According to SevenNet-l3i5 (machine-learned potential), Ba2Sr2MoRuO8 [Amm2, No. 38] (-2% equibiaxial strain in (001)) has an average volume per atom of 15.0 Å³/atom. According to MACE-MPA-0 (machine-learned potential), Ba2NdPaO6 [Fm-3m] has an average volume per atom of 18.4 Å³/atom. According to GGA-PBEsol, TiCu [P-6m2, No. 187] has an average volume per atom of 13.8 Å³/atom. In the lab, TiCu (P4/mmm) shows a volume of 14.08 Å³/atom (diffraction). At the BLYP level, NbTi3Si2Ge2 [Pmmm, No. 47] shows an average volume per atom of 16.8 Å³/atom. According to r²SCAN, Ag2PbGeSe4 [Ama2, No. 40] has an average volume per atom of 25.7 Å³/atom. At the GGA-PBE level, monoclinic titanium(II) oxide shows an average volume per atom of 10.9 Å³/atom. As measured, it has a volume of 10.80 Å³/atom (diffraction). According to r²SCAN, α-zirconium has an average volume per atom of 23.5 Å³/atom. Measurements on Zr (P63/mmc) find a volume of 23.28 Å³/atom (diffraction). At the PET-OMAD-S (machine-learned potential) level, WC-type NbN [P-6m2] (at 9 GPa) shows an average volume per atom of 10.4 Å³/atom. Measurements on NbN (P-6m2) at ambient pressure find a volume of 10.44 Å³/atom (diffraction). At the rev-vdW-DF2 level, SnMoSe4 [P2/m, No. 10] shows an average volume per atom of 23.5 Å³/atom. At the SevenNet-l3i5+D3(BJ) (machine-learned potential) level, lithium metagallate [P4/mmm, No. 123] shows an average volume per atom of 8.4 Å³/atom. When LiGaO2 (Pna21) is measured, the volume is 10.75 Å³/atom (diffraction). At the GGA-PBE level, ZrTaCoSi2 [I-4m2] (-3% biaxial strain in the (001) plane) shows an average volume per atom of 15.5 Å³/atom. According to SevenNet-0 (machine-learned potential), ordered Sn0.1Si0.9 [I-4, No. 82] has an average volume per atom of 21.5 Å³/atom. According to GGA-PBEsol, Sc2PbZrO6 [R32] has an average volume per atom of 12.7 Å³/atom. At the GGA-PBEsol level, ordered Mg0.2Zn0.8O [R3m, No. 160] (+1% equibiaxial strain in (0001)) shows an average volume per atom of 11.9 Å³/atom. At the PET-MAD-S 1.6 (machine-learned potential) level, SrAl2Si2 [P-3m1] (-1.5% biaxial strain in the (0001) plane) shows an average volume per atom of 22.3 Å³/atom. According to rSCAN, gallium monophosphide has an average volume per atom of 20.5 Å³/atom. Experiment gives it a volume of 20.24 Å³/atom (diffraction). According to GGA-PBEsol, GaAlNAs [P3m1, No. 156] has an average volume per atom of 16.1 Å³/atom. According to LDA, germanium carbide [R-3m, No. 166] has an average volume per atom of 12.0 Å³/atom. According to MACE-MPA-0 (machine-learned potential), InScO3 [R3c] has an average volume per atom of 12.6 Å³/atom. According to MACE-MPA-0 (machine-learned potential), SnSi2Ge3 [Imm2, No. 44] has an average volume per atom of 23.8 Å³/atom. According to PET-OMAD-S (machine-learned potential), AgIn2Ge2 [I4_1/amd, No. 141] has an average volume per atom of 22.5 Å³/atom. At the PET-OMat-S (machine-learned potential) level, Sr2MnCrO6 [P4/mmm] shows an average volume per atom of 11.6 Å³/atom. At the LDA level, 1T-platinum(IV) selenide [P-3m1, No. 164] shows an average volume per atom of 19.2 Å³/atom. As measured, PtSe2 (P-3m1) has a volume of 20.18 Å³/atom (diffraction). According to GGA-PBE, Y3Co6Ga2 [Im-3m] has an average volume per atom of 15.9 Å³/atom.